[HSE06+D3(BJ)] As2Sb2S3Se3 (R3m): formation energy from the elements = -0.18 eV/atom
[r2SCAN+rVV10] trigonal Mo4HfSe9Te (P3m1) (remark: doubtful: two programs disagree under rVV10): lattice parameter c = 31.88 Å
[DFT (r2SCAN)] hexagonal BiNaK2 (P6_3/mmc), ε_biax = -2% in the (0001) plane: average volume per atom = 38.4 Å³/atom
[PET-OMat-S (machine-learned potential)] Bi2O3 (R-3c): average volume per atom = 16.8 Å³/atom [measured: Bi2O3 (P-421c): volume = 16.88 Å³/atom (diffraction)]
[r2SCAN+D3(BJ)] Hf2Ti2SSe7 (P3m1), +1% biaxial strain in the (0001) plane: E(ε) − E(0) = 1.990 meV/atom, mean in-plane stress σ∥ (positive = tensile) = 1.396 GPa
[DFT (PBEsol)] tetragonal Zn2NbZr3 (P4/mmm) (remark: without LO-TO splitting): top zone-centre optical mode = 205 cm⁻¹
[hybrid DFT (HSE06)] tetragonal PdSc3C (I4/mcm): theoretical band gap Eg = 0.00 eV
[HSE06+D3(BJ)] monoclinic N2SeS2O2 (C2/c): minimum optical phonon frequency ω_min at the Γ point (imaginary modes negative) = 33.64 cm⁻¹
[DFT (PBEsol)] trigonal InVAsF6 (P3): formation energy from the elements = -2.03 eV/atom
[DFT (r2SCAN)] tetragonal In2ScYN4 (P4/mmm), (001) biaxial strain, ε∥ = +3.6%, ε⊥ = 0: E(ε) − E(0) = 39.51 meV/atom, mean in-plane stress σ∥ (positive = tensile) = 12.12 GPa
[N12] orthorhombic Cd2PbTe3 (Imm2) (remark: doubtful: it includes the strain energy of another functional's geometry): formation energy from the elements = -0.28 eV/atom
[N12-SX] monoclinic VCsCl6 (C2/m): theoretical direct gap Eg,dir = 1.953 eV